DFT results

Calculations on AuKF₆ (R3̄, rhombohedral) (temperature: 300) with DFT (r2SCAN) yield a maximum directional lattice thermal conductivity at 300 K from the Boltzmann transport equation with r2SCAN of 0.67 W m⁻¹ K⁻¹, a mean κ_lat at 300 K with no phonon–isotope scattering (r2SCAN phonon BTE) of 0.62 W m⁻¹ K⁻¹, a four-phonon scattering fraction for heat-carrying modes at 300 K from the Boltzmann transport equation with r2SCAN of 29 % and a r2SCAN BTE mean free path Λ_50 at 50% thermal conductivity accumulation at 300 K of 3.5 nm.

With r2SCAN+rVV10, we obtain for BaOCNI (Pnma, orthorhombic) a density of 4.39 g cm⁻³, an energy above the convex hull of competing phases of 50 meV atom⁻¹ and an atomization energy per atom of 5.37 eV atom⁻¹.

Calculations on Sc₂ZnS₄ thiospinel with a calculation of effective masses (r2SCAN on HSE06's structure, without spin-orbit coupling) yield an effective hole mass m_h* along the direction of smallest mass of 0.80 m_e, a largest principal effective mass of holes of 0.80 m_e, an energy separation between the highest and second-highest valence bands at the VBM k-point of 0.00 eV, a closest approach in energy of the next band to the lowest conduction band in the vicinity of the CBM of 0.88 eV, a closest approach in energy of the top valence band to the next lower band around the VBM of 0.00 eV and an average effective mass of the heavier carrier (r2SCAN) of 0.80 m_e.

With G0W0 from r2SCAN, we obtain for Be₂MgP₂ (P3̄m1, trigonal) a calculated direct–fundamental quasiparticle gap difference (G₀W₀, electron–hole interaction neglected) of 2.06 eV.

With r2SCAN+rVV10, we obtain for Cs₂TeSe₂ (Imm2, orthorhombic) a density of 4.94 g cm⁻³ and an atomization energy per atom of 2.91 eV atom⁻¹.

Calculations on ordered Ba₁.₅Sr₀.₅NF (Cm, monoclinic) with DFT (r2SCAN) yield a static dielectric constant ε_0 of 45.2.

Calculations on AlNH2 (P3m1) with r2SCAN+rVV10 yield a ΔE_f of -0.71 eV atom⁻¹.

With DFT (PBEsol), we obtain for Lu2IrPd (Fm-3m) a phonon contribution to the resistivity at T = 300 K along the best-conducting axis, including spin-orbit effects of 6.74 μΩ·cm, an electrical resistivity anisotropy ratio (max/min) including spin-orbit coupling of 1, a phonon-limited resistivity at 77 K from the Ziman formula, including spin-orbit coupling of 1.38 μΩ·cm, a phonon-limited TCR at 300 K with SOC of 0.345 % per K, a τ_Drude (300 K, SOC) of 23.2 fs and a PBEsol+SOC intraband plasma frequency of 5.60 eV.

Calculations on CdCu₂SiTe₄ (Pmm2, orthorhombic) with r2SCAN+rVV10 yield a density of 5.82 g cm⁻³, an energy above the convex hull of competing phases of 49 meV atom⁻¹, an atomization energy per atom of 3.22 eV atom⁻¹ and a N(E_F) of 0.12 per eV per atom. Measurements on CdCu2SiTe4 (tetragonal, I-42m) find a density of 5.8811 g/cm³ (calculated from X-ray cell).

Calculations on SrLaO2I (Cmcm) with hybrid DFT (HSE06) yield a magnetic moment per atom of 0.00 μB per atom.

Calculations on MoO₃ (P6₃/m, hexagonal) with hybrid DFT (HSE06) yield a calculated smallest direct gap of 4.42 eV. In experiments on MoO3 (orthorhombic alpha-MoO3, Pnma), the smallest direct gap is 3.2 eV (nanostructure, diffuse reflectance spectroscopy).

With DD-r2SCANH with spin-orbit coupling, we obtain for ordered As₂Te₁.₅S₁.₅ (P2₁, monoclinic) a DD-r2SCANH minimum direct gap minus fundamental gap of 0.11 eV.